Simulation summary

compound & space group & case & theory & result & experimental value \\
\hline
ordered PbSe$_{0.5}$Te$_{0.5}$ & P3m1 & - & DFT-PBE & density ρ 6.276 g/cm³; average nearest-neighbor distance 3.027 Å; unit-cell parameter a 5.375 Å; cell length c 6.568 Å; average distance from the Pb site to its 4 nearest neighbors 3.098 Å & - \\
LiF & Fm-3m & +0.5% biaxial strain in the (001) plane & DFT-PBE & density ρ 2.561 g/cm³; average nearest-neighbor distance 2.021 Å; shortest F–X distance (X in the first shell) 2.021 Å; first-shell F bond distance (max.) 2.040 Å; strain along the (001) plane normal -0.409 % & unstrained LiF (Fm-3m): density 2.6 g/cm³ (single crystal, 293 K) \\
Nb2S3Se & P3m1 & - & PBE+D3(BJ) & density ρ 5.166 g/cm³; average nearest-neighbor distance 2.486 Å; unit-cell parameter a 3.332 Å; cell length c 12.06 Å; average distance from the Nb site to its 6 nearest neighbors 2.498 Å & - \\
InAlZnO$_4$ & R3m & - & DFT-PBEsol & density ρ 5.750 g/cm³; average nearest-neighbor distance 1.946 Å; unit-cell parameter a 3.254 Å; cell length c 25.62 Å; average distance from the Al site to its 5 nearest neighbors 1.881 Å & - \\
Al2PAs & P3m1 & - & DFT-PBE & density ρ 2.996 g/cm³; average nearest-neighbor distance 2.412 Å; unit-cell parameter a 3.964 Å; cell length c 6.512 Å; average distance from the Al site to its 4 nearest neighbors 2.433 Å & - \\
Fe3Au3O8 & R32 & - & DFT-PBE & density ρ 8.286 g/cm³; average nearest-neighbor distance 1.919 Å; average distance from the Fe site to its 4 nearest neighbors 1.901 Å & - \\
LaIrPb$_3$ & I4mm & - & DFT-PBE & density ρ 11.07 g/cm³; average nearest-neighbor distance 2.851 Å; unit-cell parameter a 5.012 Å; cell length c 11.38 Å; average distance from the Pb site to its first coordination shell 3.024 Å & - \\
CdGeAs2 & Cm & - & DFT-PBEsol & density ρ 5.404 g/cm³; average nearest-neighbor distance 2.474 Å & CdGeAs2 (chalcopyrite, I-42d): density 5.6 g/cm³ (298 K, crystalline) \\
CaMn$_4$O$_8$ & R$\bar{3}$m & - & DFT-PBEsol & density ρ 4.267 g/cm³; average nearest-neighbor distance 1.945 Å; unit-cell parameter a 5.608 Å; cell length c 16.62 Å; average distance from the Mn site to its 6 nearest neighbors 1.916 Å & - \\
cubic Laves phase LaNi$_2$ & - & under biaxial strain of -3% in the (001) plane & DFT-PBE & density ρ 8.688 g/cm³; average nearest-neighbor distance 2.681 Å; shortest Ni–X distance (X in the first shell) 2.529 Å; first-shell Ni bond distance (max.) 2.620 Å; strain along the (001) plane normal 3.810 % & - \\
Co2NiAg & I4/mmm & - & DFT-PBEsol & density ρ 9.861 g/cm³; average nearest-neighbor distance 2.526 Å; unit-cell parameter a 3.572 Å; cell length c 7.508 Å; average distance from the Ag site to its 12 nearest neighbors 2.569 Å & - \\
AgNi$_2$Sn & Pmm2 & - & DFT-PBEsol & density ρ 9.999 g/cm³; average nearest-neighbor distance 2.648 Å; unit-cell parameter a 4.346 Å; b lattice parameter 5.390 Å; cell length c 4.878 Å; average distance from the Ni site to its 12 nearest neighbors 2.718 Å & - \\
TiAl & Cmcm & - & DFT-r2SCAN & density ρ 3.804 g/cm³; average nearest-neighbor distance 2.645 Å; unit-cell parameter a 3.007 Å; b lattice parameter 10.43 Å; cell length c 4.169 Å; average distance from the Ti site to its 13 nearest neighbors 2.920 Å & TiAl (γ, tetragonal, P4/mmm): density 3.84 g/cm³ \\
barium hexafluorostannate & R$\bar{3}$ & - & DFT-PBE & density ρ 3.279 g/cm³; average nearest-neighbor distance 2.081 Å; unit-cell parameter a 6.364 Å; cell length c 16.03 Å; average distance from the Ba site to its 6 nearest neighbors 2.618 Å & - \\
PbZnSe$_2$ & P3m1 & - & DFT-PBEsol & density ρ 6.153 g/cm³; average nearest-neighbor distance 2.560 Å; unit-cell parameter a 4.052 Å; cell length c 8.173 Å; average distance from the Pb site to its 4 nearest neighbors 2.956 Å & - \\
In$_2$Al$_3$P$_2$As$_3$ & Imm2 & - & DFT-PBEsol & density ρ 4.166 g/cm³; average nearest-neighbor distance 2.458 Å; unit-cell parameter a 4.068 Å; b lattice parameter 4.068 Å; cell length c 28.77 Å; average distance from the In site to its 4 nearest neighbors 2.570 Å & - \\
BaSrZr$_2$O$_6$ & R3m & - & DFT-PBEsol & density ρ 5.811 g/cm³; average nearest-neighbor distance 2.202 Å; unit-cell parameter a 5.873 Å; average distance from the Zr site to its 6 nearest neighbors 2.081 Å & - \\
CsCl-type ruthenium monoaluminide & - & under biaxial strain of -1.2% in the (001) plane & DFT-PBEsol & density ρ 8.168 g/cm³; average nearest-neighbor distance 2.567 Å; shortest Al–X distance (X in the first shell) 2.567 Å; first-shell Al bond distance (max.) 2.567 Å; strain along the (001) plane normal 1.162 % & unstrained RuAl (CsCl type (B2), Pm-3m): density 7.87 g/cm³ (theoretical density) \\
cubic GdNiSb & - & - & DFT-PBE & density ρ 8.520 g/cm³; average nearest-neighbor distance 2.775 Å; unit-cell parameter a 6.409 Å; average distance from the Gd site to its 4 nearest neighbors 2.775 Å & a = 6.324 Å (powder) \\
CoPd$_3$Si$_8$ & Cmmm & - & DFT-PBE & density ρ 5.438 g/cm³; average nearest-neighbor distance 2.396 Å; unit-cell parameter a 8.001 Å; b lattice parameter 11.65 Å; cell length c 3.950 Å; average distance from the Pd site to its 8 nearest neighbors 2.502 Å & - \\
antifluorite dilithium selenide & - & under biaxial strain of +1% in the (110) plane & DFT-PBE & density ρ 2.805 g/cm³; average nearest-neighbor distance 2.604 Å; shortest Se–X distance (X in the first shell) 2.604 Å; first-shell Se bond distance (max.) 2.623 Å; strain along the (110) plane normal -0.449 % & unstrained Li2Se (Fm-3m): density 2.91 g/cm³ \\
MgHg$_3$Zn$_2$Te$_6$ & P3m1 & - & DFT-PBEsol & density ρ 6.543 g/cm³; average nearest-neighbor distance 2.732 Å; unit-cell parameter a 4.484 Å; cell length c 22.19 Å; average distance from the Hg site to its 4 nearest neighbors 2.796 Å & - \\
Ge2In2STe4 & Cm & - & DFT-PBE & density ρ 5.841 g/cm³; average nearest-neighbor distance 2.752 Å; unit-cell parameter a 12.96 Å; b lattice parameter 6.027 Å; cell length c 9.265 Å; conventional unit-cell parameter β 133.9 degrees & - \\
LiZnAsO$_4$ & I$\bar{4}$ & - & DFT-PBE & density ρ 3.720 g/cm³; average nearest-neighbor distance 1.807 Å; unit-cell parameter a 4.877 Å; cell length c 7.929 Å; average distance from the Zn site to its 4 nearest neighbors 1.999 Å & - \\